orthorhombic Br3F in Cmc2_1, orthorhombic was studied in SCAN+rVV10, where its calculated minimum direct band gap equals 1.931 eV. trigonal In3NAs2 in P3m1, trigonal (biaxial ε∥ = +2%, (10-10) plane) was studied in PBEsol, where its cell volume per atom equals 24.1 Å^3/atom. Within LDA, cubic Sc-Ag-Zn-Al compound ScAgZnAl in F-43m, cubic is found to have a heat of formation of -0.39 eV per atom. monoclinic calcium tantalum niobium nitride Ca4TaNbN6 in C2, monoclinic was studied in r²SCAN, where its heat of formation equals -1.41 eV per atom. Within HISS, rhombohedral bismuth telluride in R-3m, rhombohedral (-3.6% strain along the [1-100] axis, no transverse cell relaxation) is found to have a calculated band gap of 0.86 eV. Experiment gives unstrained Bi2Te3 (R-3m) a band gap of 0.14 eV (300 K, optical absorption). Within PBEsol, tetragonal Mn-Co-Al compound MnCo2Al3 in P4/mmm, tetragonal (remark: without LO-TO splitting) is found to have a maximum zone-center phonon frequency (no LO-TO splitting) of 412 cm⁻¹. Within PBEsol+DMFT, Ti2ZnN MAX phase is found to have a largest lasting magnetic moment of any d shell in the paramagnetic regime of 0.112 Bohr magnetons, a largest instantaneous d-electron local moment of 1.574 Bohr magnetons and a quasi-particle mass in units of the bare band mass of 1.179. Within PBEsol, tetragonal yttrium zirconium germanide YZrGe in P4/nmm, tetragonal is found to have a bulk modulus B0 of 89 GPa. Within rMS-RPBEl, wurtzite gallium phosphide (biaxial ε∥ = +3%, (11-20) plane) (remark: doubtful: the cell may not be fully relaxed) is found to have a cell volume per atom of 21.7 Å^3/atom. In the lab, unstrained GaP (F-43m) shows a volume of 20.24 Å³/atom (diffraction). Within r²SCAN, trigonal Nb-V-Au compound Nb2V2Au3 in P3m1, trigonal (remark: not the ground state; doubtful) is found to have a total magnetic moment per atom of 0.21 μ_B/atom. rhombohedral W-Al compound WAl5 in R32, rhombohedral was studied in SOGGA, where its calculated band gap equals 0.00 eV. rhombohedral lutetium lead iodide Lu2PbI2 in R-3m, rhombohedral was studied in optB88-vdW, where its cell volume per atom equals 34.6 Å^3/atom. hexagonal Au-Sn-In compound Au3Sn2In in P-6m2, hexagonal was studied in PBEsol, where its density of states within about 0.2 eV of the Fermi energy equals 0.338 states/eV per atom. Within r²SCANh, trigonal Al3PAsSb in P3m1, trigonal is found to have a calculated band gap of 1.26 eV. tetragonal lead cadmium zinc selenide PbCdZn6Se8 in P-42m, tetragonal was studied in PET-OMat-S (machine-learned potential) (remark: without LO-TO splitting), where its maximum zone-center phonon frequency (no LO-TO splitting) equals 208 cm⁻¹. trigonal magnesium cadmium mercury telluride Mg2CdHgTe4 in P3m1, trigonal was studied in r²SCAN, where its average electron effective mass equals 0.11 mₑ. Within PET-OMAD-S (machine-learned potential), tetragonal CuAgZnGeS4 in I-4, tetragonal (+3.38% shear deformation between [110] and [001]) is found to have a lowest optical-branch frequency at the BZ center (negative for an imaginary mode) of 59.03 cm⁻¹. tetragonal LaBi2O4Br in P4/mmm, tetragonal was studied in CAM-B3LYP, where its calculated minimum direct band gap equals 5.730 eV. In3BN2P2 in P-4m2 was studied in sX-LDA, where its calculated band gap equals 0.00 eV. tetragonal sodium copper carbide NaCuC2 in P4/mmm, tetragonal (biaxial ε∥ = +1%, (110) plane) was studied in r²SCAN+D4 (remark: doubtful), where its mean clamped-ion dielectric constant equals 4.505 and its long-wavelength refractive index n∞ averaged over polarisation directions equals 2.122. rhombohedral tungsten carbide W3C2 in R-3c, rhombohedral was studied in HSE06, where its calculated band gap equals 0.00 eV. monoclinic Nb-Pt-Cu-Ni compound Nb6Pt3CuNi2 in C2/m, monoclinic (at p = 10 GPa) was studied in r²SCAN, where its density of states within about 0.4 eV of the Fermi energy equals 0.611 states/eV per atom. Within PBEsol, In2SnI4 in C2/m is found to have a low-frequency dielectric constant of 20.8. Within SevenNet-l3i5 (machine-learned potential), TaGe in I41md (remark: doubtful: it relaxed to a cell whose proportions differ from the given one's by over 8%; without LO-TO splitting) is found to have a maximum zone-center phonon frequency (no LO-TO splitting) of 260 cm⁻¹.